First-principles data

When delafossite copper indium oxide (+2.4% [112̄0]/[11̄00] shear strain) is calculated with r²SCAN (remark: without LO-TO splitting), the ω_max(Γ) is 672 cm^-1. Experimentally, unstrained CuInO2 (3-layer polytype, R-3m) has a highest zone-centre phonon of 678 cm⁻¹ (powder, Raman).

When SrCaAu2Zn in Imm2 is calculated with r²SCAN (remark: without LO-TO splitting), the ω_max(Γ) is 163 cm^-1.

We ran r²SCAN on CdZn5SSe5 in Cm (remark: without LO-TO splitting) and found that its ω_max(Γ) is 307 cm^-1.

When Pb₂Ba₂P₂O in No. 139 is calculated with HSE06 (remark: without LO-TO splitting), the ω_max(Γ) is 214 cm^-1.